DFT results

| Compound | Space group | System | Method | Result | observed |
|---|---|---|---|---|---|
| GeV2O6 | P-1 | - | r2SCAN+DMFT on the frontier bands at 600 K, paramagnetic | gap of the paramagnet by DMFT on the frontier bands 1.84 eV; lasting local moment by DMFT on the frontier bands 1 μB | - |
| wurtz-stannite Li₂CdGeO₄ | - | substrate: ZnO(10-10) | DFT (r2SCAN) | strain at the best simple match to ZnO(10−10) 1.6 %; smallest cell that fits ZnO(10−10) within 2% 67 Å² | - |
| BaPtSi3 | I4mm | - | DFT (r2SCAN) | energy of formation -0.6 eV per atom | - |
| δ-Ni₃Sb | - | - | DFT-PBEsol | energy of formation -0.2 eV per atom | formation enthalpy = -75.3 kJ/mol (δ) |
| Li2AgP | P63/mmc | (0001) surface | DFT (r2SCAN) | work function 2.0 eV | - |
| Ga₂GeTe | I4̄2d | - | G0W0 with spin-orbit coupling | calculated band gap 0.9 eV | - |
| Zn₂AsI | I4̄2d | - | DFT (r2SCAN) | density 5.06 g/cm³; energy above competing phases -3 meV/atom; cohesive energy 2.18 eV/atom | - |
| LiWO₃ | R3c | - | DFT (r2SCAN) | density 7.63 g/cm³; energy above competing phases 40 meV/atom; cohesive energy 5.88 eV/atom; states at Fermi level 0.27 per eV per atom | - |
| Ba₂Si₅N₈ | Pmn2₁ | - | DFT (r2SCAN) | volume 13 Å³ per atom | - |
| Mn₂Co₃Si | P6₃/mmc | double counting: fixed, bands: pbesol, kelvin: 600 | PBEsol+DMFT at 600 K with a fixed double counting | magnetic ions' share of the states at the poorer edge of the gap by DMFT, taken as 0 if there is no gap or a wide band sets it 0.00 %; mean lasting moment of the Mn atoms by DMFT 3.47 μB | - |
| Sr₄Nb₅O₁₅ | C2/m | - | DFT (r2SCAN) | volume 13 Å³ per atom | - |
| As₂TeS₂ | C2/m | - | r2SCAN+rVV10 | energy of formation -0.1 eV per atom | - |
| BiInTe | P3m1 | - | r2SCAN+rVV10 | energy of formation -0.3 eV per atom | - |
| HoFe2Al | R-3m | - | DFT (r2SCAN) | volume 16 Å³ per atom | - |
| Ti3O5 | C2/m | - | DFT (r2SCAN) | density 4.28 g/cm³; energy above competing phases 4 meV/atom; states at Fermi level 0.25 per eV per atom | density = 4.24 g/cm³ (monoclinic, X-ray density) |
| CuAl2-type iron hemiboride | - | - | DFT (r2SCAN) | bulk modulus 240 GPa | bulk modulus = 235 GPa (powder, X-ray diffraction in a diamond anvil cell) |
| SrLaO₂(O₂) | Cm | - | DFT (r2SCAN) | shear modulus 27 GPa; Young's modulus 71 GPa | - |
| Li2BeGeSe4 | I-4 | - | DFT (r2SCAN) | volume 22 Å³ per atom | - |
| BaAl₂Sb₂O₇ | R32 | - | DFT (r2SCAN) | volume 17 Å³ per atom | - |
| Ba₄Cr₃O₁₀ | I4/mmm | - | DFT (r2SCAN) | energy of formation -2.6 eV per atom | - |
| Ag₂ZnSiTe₄ | I4̄ | - | G₀W₀@r2SCAN (with r2SCAN's spin-orbit coupling added) | calculated least direct gap by G0W0 with spin-orbit coupling 1.51 eV; calculated excess of the least direct gap over the band gap by G0W0 with spin-orbit coupling 0.00 eV | - |
| Sr₃Fe₂O₅Br₂ | I4/mmm | - | r2SCAN+U+rVV10 | largest atomic moment 3.75 μB; magnetisation 0.00 T; lead of parallel spins over the best other order -299 meV per magnetic atom | ordered moment = 4.08 μB (for Fe, 4 K, neutron powder diffraction) |
| MgFePt₆ | Fm3̄m | - | DFT (r2SCAN) | energy of formation -0.5 eV per atom | - |
| CuAu-ordered InGaP₂ | - | - | DFT (r2SCAN) | bulk modulus 77 GPa | - |
| chalcopyrite BeGeP₂ | - | - | AFQMC on cohesion (with the RPA's size correction) | cohesive energy by AFQMC 4.01 eV per atom; share of the cohesive energy that comes from correlation 43 % | - |
| In₂SbP | I4̄2d | (101) face | DFT (r2SCAN) | surface energy 0.7 J/m² | - |
| Ba5Nb4O15 | P-3m1 | - | hybrid DFT (HSE06) | calculated least direct gap 4.17 eV | smallest direct gap = 3.9 eV (powder, diffuse reflectance) |
| Cr₃BO₆ | Pnma | - | hybrid DFT (HSE06) | calculated least direct gap 4.26 eV | - |
| V₂ZnC MAX phase | - | - | DFT (r2SCAN) | density 6.31 g/cm³; energy above competing phases 6 meV/atom; cohesive energy 5.04 eV/atom; states at Fermi level 0.42 per eV per atom | - |
| Cu₂ZnSiSeS₃ | Cm | - | hybrid DFT (HSE06) | calculated least direct gap 2.28 eV | - |
| InIrO₄ | P2/c | - | DFT (r2SCAN) | largest atomic moment 0.70 μB; magnetisation 0.00 T; size of the spin polarisation at Fermi level 0.00 %; lead of parallel spins over the best other order -17 meV per magnetic atom | - |
| CaAg₂O₄ | I4₁/a | (211) face | DFT (r2SCAN) | ionization potential 5.4 eV | - |